First-principles data

GeSiO4 in C2, -0.75% biaxial strain in the (001) plane / PBE+D3(BJ) / electron effective mass: 0.79 electron masses
Pb3HfTi2O9 in P4/mmm / DFT (PBE) / calculated band gap: 1.63 eV
Pd in Fm-3m / DFT (PBEsol) / volume: 14.6 Å³ per atom; vs observed: volume 14.71 Å³/atom (diffraction)
HfVMnOs in F-43m / r2SCAN meta-GGA / mean Fermi velocity: 3.994 10⁵ m/s
LiVF₆ in P2₁/c / r2SCAN meta-GGA / largest spin moment on one atom: 0.000 μB
SnPbSi in Cm / DFT (PBEsol) (remark: doubtful: it includes the strain energy of another functional's geometry) / formation energy: 0.27 eV per atom
BeCdSSe in R3m / WC / electron effective mass: 0.18 electron masses
lanthanum ferrite in R-3c / DFT (PBEsol) / density of states within about 0.2 eV of the Fermi level: 0.546 states/eV per atom / spin polarisation near the Fermi level: -63.89 % / largest spin moment on one atom: 2.548 μB; vs observed: LaFeO3 (orthorhombic perovskite, Pnma): ordered moment 4.6 μB (for Fe)
ordered Ga₀.₅Al₀.₅P in R3m / PET-OMAD-S (machine-learned potential) / formation energy: -0.30 eV per atom
cubic perovskite lead metastannate / WC (remark: doubtful) / hole mass (harmonic mean over directions): 1.415 m_e
θ-tantalum nitride in P-6m2, uniaxial [0001] strain of +1.2% / DFT (PBEsol) / density of states within about 0.2 eV of the Fermi level: 0.032 states/eV per atom / energy relative to the unstrained cell: 3.828 meV/atom / uniaxial stress, positive in tension: 9.466 GPa
MnPdAsCl in P3m1, under 4 GPa / DFT (PBEsol) / lattice constant a: 3.320 Å / lattice constant c: 6.749 Å / density: 7.006 g/cm³ / mean distance to the nearest neighbour: 2.427 Å / mean distance from the Pd site to its 7 nearest neighbours: 2.738 Å
Cs2Zn2Cl3Br3 in P-6m2, +2.4% biaxial strain in the (10-10) plane / DFT (PBE) / lattice constant c: 6.499 Å / density: 3.729 g/cm³ / mean distance to the nearest neighbour: 2.808 Å / shortest distance from Zn to its first shell of neighbours: 2.497 Å / longest distance from Zn to its first shell of neighbours: 2.674 Å / strain normal to the (10-10) plane: -1.356 %
3C-silicon carbide, uniaxial [110] strain of +1.5% / GFN1-xTB (tight binding) / volume: 11.4 Å³ per atom; vs observed: unstrained SiC (F-43m): volume 10.35 Å³/atom (diffraction)
Si₂CGe in P-4m2 / PBE+D3(BJ) / lowest optical phonon at the zone centre (negative if imaginary): 142.3 cm⁻¹
KYNiO3 in Imm2, on the lattice of KYPdO3 / DFT (PBE) (remark: doubtful) / density of states within about 0.2 eV of the Fermi level: 0.335 states/eV per atom